## wurtzite CuH
GGA-PBEsol results
volume: 7.8 Å³/atom
measured: volume = 8.36 Å³/atom (diffraction)

## Zn3BN3 in P4/mmm, No. 123
SevenNet-l3i5 (machine-learned potential) results
volume: 10.7 Å³/atom

## Cs6TaNbTe8 in P-43m, No. 215
GGA-PBEsol results
volume: 46.3 Å³/atom

## Sc4RuIr in I422, No. 97, under an applied pressure of 4 GPa
r²SCAN results
volume: 19.3 Å³/atom

## Pd2AgCu3 in P4/mmm
GGA-PBEsol results
volume: 13.3 Å³/atom

## alpha-WB in I41/amd, No. 141
r²SCAN results
volume: 10.4 Å³/atom
measured: volume = 10.27 Å³/atom (diffraction)

## BaZrPd2Sb2 in P-3m1, No. 164, -3% (0001) biaxial strain
MS-PBEl results
volume: 24.1 Å³/atom

## Nb3Mo2Cu in P4/mmm, No. 123
r2SCAN+SOC results
volume: 16.1 Å³/atom

## ScRhSnAl4 in P4/mmm, +0.5% biaxial strain in the (100) plane
SevenNet-l3i5 (machine-learned potential) results
volume: 18.3 Å³/atom

## C6H6Se4 in P21, No. 4
rVV10 results
volume: 13.9 Å³/atom

## AlBSb2 in R3m, No. 160
PET-OMat-S (machine-learned potential) results
volume: 24.2 Å³/atom

## Ba3Sn2O7 in Cmmm, No. 65, -0.8% (100) biaxial strain
HSE results
volume: 15.8 Å³/atom

## La2Fe2O3S2 in I4/mmm, -2.4% uniaxial strain along [110]
PET-OMat-S (machine-learned potential) results
volume: 16.8 Å³/atom

## TaCo in Pm-3m, No. 221
LDA results
remark: not the ground state; doubtful
volume: 13.5 Å³/atom

## Ga3AlPAs3 in P3m1, No. 156
GGA-PBEsol results
volume: 22.1 Å³/atom

## HfTi2Si3 in C2
PET-OMat-S (machine-learned potential) results
volume: 15.8 Å³/atom

## In4AlAsSb4 in R3m, No. 160
GGA-PBEsol results
volume: 32.2 Å³/atom

## orpiment (As2S3) in P21/c, No. 14, -1% (010) biaxial strain
PET-OMat-S+D3(BJ) (machine-learned potential) results
volume: 21.8 Å³/atom
measured: unstrained As2S3 (P21/c): volume = 23.14 Å³/atom (diffraction)

## TaNbCN in R-3m, No. 166, uniaxial strain ∥ [0001]: +2.4%
r²SCAN results
volume: 11.2 Å³/atom

## Ca2PdAu3In2 in P3m1, at 1 GPa
r²SCAN results
volume: 21.5 Å³/atom

## Al5WCo4 in P4/mmm, No. 123
vdW-DF3-opt1 results
volume: 12.0 Å³/atom

## C2H3AuClN in P21/m, No. 11, under an applied pressure of 1 GPa
HSE06+D3(BJ) results
volume: 13.1 Å³/atom

## TiZr3S6Se2 in R-3m, No. 166
r²SCAN results
volume: 23.5 Å³/atom

## WTi2IrO8 in Cmm2, No. 35
GGA-PBEsol results
volume: 10.7 Å³/atom

## Ru3CoPtNi in P4mm, No. 99
GGA-PBEsol results
volume: 12.7 Å³/atom

## HfSnPtS6 in P-31c, No. 163
rev-vdW-DF2 results
volume: 22.1 Å³/atom

## RuAl2 in I4/mmm, No. 139, +0.75% (100) biaxial strain
HSE results
volume: 13.7 Å³/atom

## Bi2OS2 in P4/nmm, at 4 GPa
HSE06+D3 results
volume: 20.4 Å³/atom

## Si6Sn5 in C2/c, No. 15
GGA-PBEsol results
volume: 21.3 Å³/atom

## Co2NiGa in P4/mmm, No. 123
r²SCAN results
volume: 11.4 Å³/atom

## Ca2Rh in Fm-3m
GGA-PBEsol results
volume: 26.4 Å³/atom

## ZnGaAsS in R3m, No. 160, +0.8% (0001) biaxial strain
r²SCAN results
volume: 21.5 Å³/atom